Calculated properties

C4H8N3O4As (P1) by LDA (remark: doubtful) -> effective mass of electrons 4.90 m_0
mercury cadmium sulfide Hg$_3$CdS$_4$ (Amm2, No. 38), in the Hg$_3$ZnS$_4$ lattice by HSE06 -> calculated E$_{gap}$ 0.9 eV
Sr2TeSeV4O16 (C2/m), +1.5% uniaxial strain along [100] by r²SCAN -> E$_{strain}$ 0.384 meV/atom, uniaxial stress (+ tensile, − compressive) 0.861 GPa
silver ruthenium bromide Ag$_2$RuBr$_6$ (R-3, No. 148) by PBEsol+SOC -> total magnetic moment per atom 0.2 Bohr magnetons per atom
AgCdSbS4 (C2), C2 order by r²SCAN -> average volume per atom 26 Å^3/atom
Sr$_2$IrRhZn$_4$ intermetallic (Amm2, No. 38), in the Ca$_2$IrRhZn$_4$ lattice by r2SCAN+D3(BJ)-ATM+SOC -> density of states within about 0.2 eV of the Fermi energy 0.475 states/eV per atom
Ru$_7$PtNi$_2$ intermetallic (P3m1, No. 156) by LDA (remark: doubtful: it includes the strain energy of another functional's geometry) -> E$_f$ 0.1 eV per atom
V2TiZr2N5 (R3m), +0.75% uniaxial strain along [0001] by PBEsol -> density of states within about 0.2 eV of the Fermi energy 0.500 states/eV per atom, E$_{strain}$ 0.443 meV/atom, uniaxial stress (+ tensile, − compressive) 2.332 GPa
copper niobium oxide CuNbO$_3$ (C2/m, No. 12) by SevenNet-0 (machine-learned potential) -> average volume per atom 15 Å^3/atom [experimental value: volume 13.54 Å³/atom (diffraction)]
uranium copper phosphide UCuP$_2$ (I4/mmm, No. 139), +3% biaxial strain parallel to (001) by r²SCAN -> density of states within about 0.2 eV of the Fermi energy 0.649 states/eV per atom, electron spin polarization in an energy window around E$_F$ 61.22 %, maximum site-projected spin moment 1.869 Bohr magnetons
AsInS2 (R3m) by LAK -> average volume per atom 25 Å^3/atom
ε-Bi$_2$O$_3$, -2.4% biaxial strain parallel to (001) by r²SCAN -> effective mass of electrons 0.52 m_0
indium gallium selenide InGaSe$_2$ (R-3m, No. 166) by PET-OMat-S (machine-learned potential) -> total-energy difference E − E(ordered P4/mmm) -24.23 meV/atom
gamma-Ni by PBEsol -> mass per unit volume 9.379 g/cm3, average nearest-neighbor distance 2.449 Å, lattice parameter along the a axis 3.464 Å, mean Ni-site bond distance (CN = 12) 2.449 Å [experimental value: density 8.85 g/cm³ (99.5% pure), a = 3.51 Å (fcc)]
lead cadmium tin telluride PbCdSn$_2$Te$_4$ (I4/mmm, No. 139) by HSE06 -> calculated E$_{gap}$ 0.0 eV
Pt2 S2 Se1 Sn1 (C2/m, No. 12) by AM05 -> density of states within about 0.4 eV of the Fermi energy 0.240 states/eV per atom
Sn3SeTe2 (P3m1), P3m1 order with 33% unlike pairs by LDA (remark: doubtful: it includes the strain energy of another functional's geometry) -> energy measured from that of the P-3m1 ordering with an unlike-pair fraction of 33% -0.007 meV/atom
Ti$_8$V$_3$CrIr$_4$ intermetallic (Pm-3m, No. 221) by r²SCAN -> total magnetic moment per atom 0.4 Bohr magnetons per atom
CoPt (P-3m1) by LDA -> density of states within about 0.2 eV of the Fermi energy 0.763 states/eV per atom, average band velocity magnitude at E$_F$ 4.639 10⁵ m/s, electron spin polarization in an energy window around E$_F$ -44.72 %, maximum site-projected spin moment 1.842 Bohr magnetons [experimental value: CoPt (CuAuI type, P4/mmm): ordered moment 1.6 μB (for Co, ordered)]
manganese molybdenum fluoride MnMoF$_6$ (P6$_3$/mmc, No. 194) by PET-OMat-S (machine-learned potential) (remark: without LO-TO splitting) -> highest Γ-point phonon frequency 681 cm⁻¹
Sc2In3AlN6 (P3m1) by PBEsol -> E$_f$ -0.8 eV per atom
TaW$_4$Cr$_4$ intermetallic (I4/mmm, No. 139), -1% biaxial strain parallel to (001) by PBEsol -> average volume per atom 14 Å^3/atom
Mg1 S1 Te3 Zn3 (R3m, No. 160) by PBEsol (remark: without LO-TO splitting) -> highest Γ-point phonon frequency 315 cm⁻¹
alpha-alane (AlH$_3$), under 15 GPa by WC -> effective mass of electrons 0.33 m_0
cesium rubidium palladium silicide CsRbPdSi$_2$ (P3m1, No. 156) by r²SCAN -> effective mass of electrons 0.36 m_0
C4 Hf2 Si1 Ti1 (P3m1, No. 156), P3m1-ordered, unlike-pair fraction 30% by HSE06 -> energy measured from that of the P3m1 ordering with an unlike-pair fraction of 20% -17.41 meV/atom
C1 Ge5 Si10 (P3m1, No. 156), +2% (0001) biaxial strain, out-of-plane dimension fixed by rMS-RPBEl -> density of states within about 0.4 eV of the Fermi energy 0.055 states/eV per atom
CsIn$_3$ intermetallic (I-4m2, No. 119), uniaxial strain ∥ [001]: -0.5% by r²SCAN -> average volume per atom 36 Å^3/atom [experimental value: unstrained CsIn3 (I-4m2): volume 34.77 Å³/atom (diffraction)]
CeAl intermetallic (Cmcm, No. 63) by PBEsol -> average volume per atom 22 Å^3/atom
Mo2 S1 Se3 (P3m1, No. 156), -3% biaxial strain parallel to (0001) by r2SCAN+D3(BJ) (remark: without LO-TO splitting) -> highest Γ-point phonon frequency 452 cm⁻¹
Pb2 S1 Sn1 Sr1 Te3 (Pm, No. 6), uniaxial strain ∥ [100]: -1% by HLE17 -> effective mass of electrons 0.36 m_0
manganese copper telluride MnCu$_3$Te$_4$ (P-43m, No. 215) by PBEsol+DMFT -> calculated E$_{gap}$ 0.0 eV